Calculated properties

formula  symmetry  case  functional  remark  result  observed
Sn2TiO4  P42/mbc, #135  under uniaxial strain of -1.5% in the [110] direction  HSE06  -  calculated E_gap 1.94 eV  Sn2TiO4 (P42/mbc): optical gap = 1.5 eV (roughly, the onset of the photovoltage, at an unstated temperature, by surface photovoltage spectroscopy, on a powder)
ordered Rb2Zr0.5Ti0.5P2  I222, #23  -  PET-OMat-S (machine-learned potential)  -  Hill shear modulus 8.97 GPa; aggregate Young's modulus Y (VRH) 23.50 GPa; ν_VRH 0.311; polycrystalline longitudinal elastic wave velocity vl 3.334 km s⁻¹; vt (polycrystal) 1.747 km s⁻¹; elastic-constant Debye temperature TD 179.2 K  -
Sb2AgTe4  P3m1, #156  -  r²SCAN+rVV10  -  cell length a 4.065 angstrom; c-axis length 15.43 angstrom; volumetric mass density 6.483 g/cm^3; average nearest-neighbor distance 2.894 angstrom  -
C7H4Br2O  P21/m, #11  -1.5% (010) biaxial strain  r²SCAN+D3(BJ)  -  electron effective mass m* 6.13 m0  -
CrCo2  Cmcm, #63  -  PET-OMat-S (machine-learned potential)  without LO-TO splitting  highest phonon wavenumber at q = 0 (without LO–TO splitting) 290 1/cm  -
Y2S2Se  Immm, #71  -  r2SCAN  -  formation energy from the elements -2.36 eV/atom  -
C20H16Cl4Cu4N4  P-1  -  r²SCAN+rVV10  doubtful: it includes the strain energy of another functional's geometry  formation energy from the elements -0.14 eV/atom  -
Au2SnS2Se  Cmc21, #36  -  HSE06  doubtful: it includes the strain energy of another functional's geometry  formation energy from the elements -0.21 eV/atom  -
NiBiNO  P4/nmm, #129  under 6 GPa pressure  LDA  -  electronic DOS in a window of about ±0.2 eV centered on the Fermi energy 0.254 states/eV per atom  -
BaSc2Al2O7  P63/m, #176  under 4.5 GPa pressure  MACE-MPA-0 (machine-learned potential)  -  Hill shear modulus 63.96 GPa; aggregate Young's modulus Y (VRH) 167.0 GPa; stiffness matrix element C11 233.7 GPa; stiffness matrix element C12 115.0 GPa; stiffness matrix element C13 85.39 GPa; stiffness matrix element C33 250.7 GPa  -
NaPuCO5  P63/mmc, #194  -  HISS  -  largest local spin magnetic moment μ_spin 2.434 μ_B  -
Na2H16SO12  P-1, #2  +2.25% (001) biaxial strain  HSE06+D3  -  distance from sodium to the furthest atom in its first coordination sphere 2.628 angstrom  -
Ca2ZnO2I2  C2/m, #12  -  PBEsol  -  calculated smallest direct gap 3.254 eV  -
Zr3AlO  Cmcm  +0.5% biaxial strain in the (001) plane  HSE12  -  calculated E_gap 0.00 eV  -
Cd2Be3Te5  I-4m2  -  HSE06  -  electron effective mass m* 0.24 m0  -
ordered Sn0.4Ge0.6Se0.4Te0.6  C2/m, #12  -  PET-OMAD-S (machine-learned potential)  -  average volume per atom 26.0 A^3/atom  -
Ti4CoAg  P4/mmm, #123  -  MACE-MPA-0 (machine-learned potential)  -  compression modulus 142 GPa  -
ordered HgS0.4Te0.6  I-4m2, #119  +1.12% shear deformation between [001] and [110]  r2SCAN  -  average nearest-neighbor distance 2.691 angstrom; minimum first-shell coordination distance d_min of Te 2.805 angstrom; distance from tellurium to the furthest atom in its first coordination sphere 2.831 angstrom  -
CsNa2Bi  Pmmn, #59  lattice parameters set to RbNa2Bi values  PBEsol  -  compression modulus 14 GPa  -
BaPbMnO4  Fmm2, #42  lattice parameters set to BaCaMnO4 values  r2SCAN  doubtful  electron effective mass m* 0.43 m0  -
HfBi  P213  -  PBEsol  -  average volume per atom 23.3 A^3/atom  -
TlBi2  P6/mmm, #191  -  SevenNet-0 (machine-learned potential)  -  stiffness matrix element C44 4.49 GPa; ν_VRH 0.414; polycrystalline longitudinal elastic wave velocity vl 2.011 km s⁻¹; vt (polycrystal) 0.768 km s⁻¹; elastic-constant Debye temperature TD 81.27 K  Debye temperature = 104 K (hexagonal AlB2-type, ceramic, calorimetric, relaxation calorimetry)
Cu2ZnGeSTe3  Amm2, #38  under 1.5 GPa pressure  SOGGA11  doubtful: it relaxed to a cell whose proportions differ from the given one's by over 8%  electronic DOS in a window of about ±0.4 eV centered on the Fermi energy 0.352 states/eV per atom  -
LaCuAuGe2  I-4m2  -  PBEsol  -  stiffness matrix element C33 172.8 GPa; stiffness matrix element C44 35.64 GPa; ν_VRH 0.325; polycrystalline longitudinal elastic wave velocity vl 4.130 km s⁻¹; vt (polycrystal) 2.102 km s⁻¹; elastic-constant Debye temperature TD 262.8 K  -